Calculated properties

Cu3GaO3 in Immm by DFT (r2SCAN) => mean atomic volume 15.7 A^3/atom
NbCu₃BaO₅ in P1̄, triclinic by DFT (r2SCAN) => mean atomic volume 14.2 A^3/atom
AlPd₂Na in Fm3̄m, cubic by DFT (r2SCAN) => mean atomic volume 15.2 A^3/atom
Ga₂InGe₃ in P3̄m1, trigonal by DFT (r2SCAN) => mean atomic volume 22.5 A^3/atom
SnPtS₂ in Pc, monoclinic by r2SCAN+rVV10 => mean atomic volume 21.2 A^3/atom
RuO₃ (ruthenium(VI) oxide) in P2₁/c, monoclinic by r2SCAN+rVV10 => mean atomic volume 10.7 A^3/atom
Fe₂MgSe₄ in P222, orthorhombic by r2SCAN+rVV10 => mean atomic volume 25.7 A^3/atom
Rh₂BaGe₂As₄ in P1, triclinic by DFT (r2SCAN) => mean atomic volume 22.1 A^3/atom
FeNiCs₂O₄ in C2, monoclinic by r2SCAN+U => mean atomic volume 18.1 A^3/atom
TiHf₂N₄ in Cmc2₁, orthorhombic by DFT (r2SCAN) => mean atomic volume 11.1 A^3/atom
CuGe₂O₅ in P2/m, monoclinic by DFT (r2SCAN) => mean atomic volume 9.7 A^3/atom
CoYSi₂ in Cmcm, orthorhombic by revTPSS => mean atomic volume 15.9 A^3/atom
Sc3In2N5 in R-3m by DFT (r2SCAN) => mean atomic volume 12.0 A^3/atom
Ta₅B₃ in Cmcm, orthorhombic by DFT (r2SCAN) => mean atomic volume 12.9 A^3/atom
V₅Mg₁₁O₁₆ in P4/mmm, tetragonal by r2SCAN+U => mean atomic volume 9.6 A^3/atom
AlIr₂Mn₄B₂ in Cmmm, orthorhombic by DFT (r2SCAN) => mean atomic volume 11.6 A^3/atom
Mg4SnB2 in C2/m by DFT (r2SCAN) => mean atomic volume 16.7 A^3/atom
ZnAgBSe₃ in Cc, monoclinic by r2SCAN+rVV10 => mean atomic volume 20.2 A^3/atom
ZrSbAs in Pnma, orthorhombic by r2SCAN+rVV10 => mean atomic volume 21.4 A^3/atom
VTe3 in Cmcm by r2SCAN+rVV10 => mean atomic volume 25.2 A^3/atom
MoVNb₂Na₂K₂O₁₂ in P4mm, tetragonal, non-spin-polarized by DFT (r2SCAN) => mean atomic volume 12.5 A^3/atom
KTlGe2Te3 in P213 by r2SCAN+rVV10 => mean atomic volume 32.8 A^3/atom
epsilon1-tricopper germanide in Pmmn, orthorhombic by DFT (r2SCAN) => mean atomic volume 12.4 A^3/atom
Ru₂Zn₂O₅ in P1, triclinic by DFT (r2SCAN) => mean atomic volume 11.3 A^3/atom
GeSi₂N₄ in P3̄m1, trigonal by DFT (r2SCAN) => mean atomic volume 10.2 A^3/atom
Cs3PrN2 in P-1 by DFT (r2SCAN) => mean atomic volume 60.1 A^3/atom
Fe3Sb7O14Br2 in R3 by r2SCAN+U+rVV10 => mean atomic volume 18.2 A^3/atom
MoAl₂O₆ in P2₁/c, monoclinic by DFT (r2SCAN) => mean atomic volume 10.2 A^3/atom
CrAuAl2 in Cmmm by DFT (r2SCAN) => mean atomic volume 16.7 A^3/atom
α-bismuth tetratitanate by r2SCAN+U+rVV10 => mean atomic volume 12.2 A^3/atom [experiment: volume = 12.19 Å³/atom (diffraction)]
GeTcO₄ in Pmn2₁, orthorhombic by hybrid DFT (HSE06) => mean atomic volume 10.1 A^3/atom
Rh₇Mn₉Li₇O₃₂ in R3m, rhombohedral by hybrid DFT (HSE06) => mean atomic volume 10.2 A^3/atom